## rhombohedral Cr$_{2}$TaNbC$_{4}$ in R$\bar{3}$m, R$\bar{3}$m chemical order, 20% hetero-pairs
PET-OMat-S (machine-learned potential) results
average volume per atom: 10.0 Å3/atom

## ScAuAl in P-62c, +0.8% biaxial strain in the (10-10) plane
PET-OMat-S (machine-learned potential) results
strain energy: 1.258 meV/atom
average of the two in-plane principal stresses (tension taken as positive): 1.263 GPa

## GaAlS3 in Cmc21, -0.75% biaxial strain in the (010) plane
PET-OMAD-S+D3(BJ) (machine-learned potential) results
strain energy: 1.217 meV/atom
average of the two in-plane principal stresses (tension taken as positive): -1.432 GPa

## tetragonal MgCuZn$_{2}$Se$_{4}$ in I$\bar{4}$2m, under uniaxial strain of +2% in the [100] direction
DFT-PBEsol results
strain energy: 0.677 meV/atom
uniaxial tensile stress (negative in compression): 0.454 GPa

## Mo3NbCN3 in Amm2, on the lattice of Zr3NbCN3
WC results
electronic DOS in a window of about ±0.2 eV centered on the Fermi energy: 0.743 states/eV per atom

## monoclinic HgN$_{6}$ in P2$_{1}$/c, (100) biaxial strain, ε = +1.5%
PBEsol+D3(BJ) results
average electron effective mass: 4.93 m_0

## trigonal BaIrPtO$_{6}$ in P312, (0001) biaxial strain, ε = -0.5%
DFT-HSE06 results
maximum site-projected spin moment: 1.468 μ_B
strain energy: 0.611 meV/atom
average of the two in-plane principal stresses (tension taken as positive): -1.120 GPa

## Sr2LaWO6 in C2/m, +1% biaxial strain in the (001) plane
DFT-PBEsol results
electronic DOS in a window of about ±0.2 eV centered on the Fermi energy: 0.427 states/eV per atom
strain energy: 1.244 meV/atom
average of the two in-plane principal stresses (tension taken as positive): 1.457 GPa

## rhombohedral Ca$_{6}$MoWO$_{12}$ in R$\bar{3}$, under uniaxial strain of +2% in the [11$\bar{2}$0] direction
r²SCAN0 results
calculated electronic band gap: 5.13 eV

## tetragonal Ga$_{4}$P$_{3}$Bi in I$\bar{4}$2m
DFT-PBEsol results
harmonic mean of the directional hole effective masses: 0.106 m_0
isotropic shear modulus μ (Hill approximation): 42.74 GPa
Hill Young's modulus E$_{H}$: 106.5 GPa
elastic stiffness c11: 110.3 GPa
elastic stiffness c12: 49.11 GPa

## W2MoAl7Co in Cm
DFT-r2SCAN results
average volume per atom: 14.4 Å3/atom

## monoclinic Pb$_{2}$MgMoO$_{6}$ in C2/m
MS-PBEl results
median optical transition energy E$_{med}$: 4.971 eV

## AuCu2Sn4 in C2/m
PET-OMAD-S (machine-learned potential) results
enthalpy of formation: -0.09 eV/atom

## Mg2CdHg3O6 in C2/m
DFT-PBEsol results
enthalpy of formation: -1.30 eV/atom

## In2Ga2N3As in Pm
PET-MAD-S 1.6 (machine-learned potential) results
isotropic shear modulus μ (Hill approximation): 28.42 GPa
Hill Young's modulus E$_{H}$: 76.76 GPa
ν$_{H}$: 0.350
v$_{L}$ (polycrystal): 4.676 km/s
aggregate shear-wave velocity V$_{S}$: 2.244 km/s
Debye temperature from elastic constants: 287.3 K

## tetragonal UCuAs$_{2}$ in P4/nmm
DFT (LDA) results
electronic DOS in a window of about ±0.2 eV centered on the Fermi energy: 1.811 states/eV per atom
spin polarization near E$_{F}$: 79.10 %
maximum site-projected spin moment: 1.795 μ_B

## tetragonal CaAg$_{6}$Ge$_{2}$ in P4/mmm
r²SCAN-L results
electronic DOS in a window of about ±0.2 eV centered on the Fermi energy: 0.277 states/eV per atom

## orthorhombic Ca$_{2}$BiInS$_{5}$ in Cmc2$_{1}$, pressure: 2 GPa
DFT-HSE06 results
distance from sulfur to the furthest atom in its first coordination sphere: 3.355 Å
ΔV/V$_{0}$: -3.758 %

## rhombohedral Sc$_{3}$Ru$_{4}$Sb in R$\bar{3}$m
DFT-PBEsol results
electronic DOS in a window of about ±0.2 eV centered on the Fermi energy: 0.680 states/eV per atom

## y-Y$_{2}$Si$_{2}$O$_{7}$, +2% biaxial strain parallel to (001), zero out-of-plane strain
DFT-r2SCAN results
strain energy: 8.285 meV/atom
average of the two in-plane principal stresses (tension taken as positive): 5.298 GPa

## tetragonal SmCo2P2 in I4/mmm, no. 139, +1.6% uniaxial strain parallel to [001]
r²SCAN+SOC results
calculated electronic band gap: 0.00 eV

## trigonal Fe$_{2}$Co in P$\bar{3}$m1, (0001) biaxial strain, ε = -2.4%
HSE12s results
electronic DOS in a window of about ±0.2 eV centered on the Fermi energy: 0.340 states/eV per atom
spin polarization near E$_{F}$: -46.99 %
maximum site-projected spin moment: 3.145 μ_B

## tetragonal BaCu$_{2}$O$_{2}$ in I4$_{1}$/amd, (110) biaxial strain, ε = +3%
DFT (LDA) results
calculated lowest direct bandgap: 1.435 eV

## Ni2AgCu3 in P4/mmm
DFT-PBEsol results
enthalpy of formation: 0.09 eV/atom

## rhombohedral In$_{3}$VO$_{7}$ in R3m, (0001) biaxial strain, ε = +2%
DFT-r2SCAN results
average volume per atom: 15.1 Å3/atom

## trigonal CdMg$_{5}$Te$_{6}$ in P3m1
DFT-HSE06 results
elastic stiffness c33: 62.83 GPa
elastic stiffness c44: 12.10 GPa
ν$_{H}$: 0.337
v$_{L}$ (polycrystal): 3.716 km/s
aggregate shear-wave velocity V$_{S}$: 1.845 km/s
Debye temperature from elastic constants: 190.3 K

## monoclinic Au$_{6}$CuAl$_{2}$ in C2/m, (001) biaxial strain, ε = +3.6%
DFT-r2SCAN results
electronic DOS in a window of about ±0.2 eV centered on the Fermi energy: 0.288 states/eV per atom

## cubic MnRu in Pm$\bar{3}$m, fixed MnFe cell
DFT-PBEsol results
net spin moment: 1.35 μ_B/atom

## orthorhombic MoO$_{3}$ in Cmcm
evGW@r²SCAN results
calculated lowest direct bandgap: 1.894 eV
experiment: MoO3 (orthorhombic alpha-MoO3, Pnma): smallest direct gap 3.2 eV (nanostructure, diffuse reflectance spectroscopy)

## trigonal SnBr$_{2}$ in P$\bar{3}$m1, fixed GeBr$_{2}$ cell
rev-vdW-DF2 results
incompressibility: 35 GPa

## monoclinic Ir$_{2}$NiCu$_{2}$Al$_{5}$ in Cm, (010) biaxial strain, ε = -1.5%
DFT-HSE06 results
calculated electronic band gap: 0.00 eV

## MgHgZn3S5 in Imm2
DFT-PBEsol results
enthalpy of formation: -0.79 eV/atom